DFT results

(11-20)-oriented trigonal FeMo2 surface in P-3m1, 10.9 Å thick layer
functional: DFT-PBE
density of states N(E) averaged over approximately EF ± 0.2 eV: 0.839 states/eV per atom
near-EF spin polarization: -2.55 %
maximum site-projected spin moment: 2.453 μB

(110)-oriented B2 MgAu surface in Pm-3m, 4.6 Å thick layer
functional: DFT-PBEsol
computed VBM–CBM gap: 0.00 eV

ZnTe, (10-10) film, about 11 Å thick
functional: HSE06@PBE
electron affinity: 3.06 eV

monoclinic Bi3SbSeTe5 in Pm, two-dimensional crystal, thickness 1 layer
functional: PBE+D3(BJ)
remark: doubtful
electron affinity: 4.32 eV

alpha-SnO
functional: optB88-vdW
atomic volume: 19.1 Å³/atom
experimental value: volume = 17.46 Å³/atom (diffraction)

rhombohedral Mn2CoNiSb2 in R3m, Pb incorporated on the Sb sublattice (PbSb) (next to 3 Co and 1 Ni), 1/8 substitution
functional: MACE-MPA-0 (machine-learned potential)
substitution energy E_sub: 1.54 eV

rhombohedral SnGeSi6 in R3m, neutral Ge vacancy (VGe), pure-element reservoirs, 32-atom supercell
functional: AM05
remark: doubtful: it includes the strain energy of another functional's geometry
defect formation enthalpy ΔHf: 2.44 eV

(0001)-oriented rh-In2O3 surface, 9.7 Å thick layer
functional: DFT-PBEsol
ionization potential (IP): 6.62 eV
experimental value: In2O3 (Ia-3): ionisation energy = 8.15 eV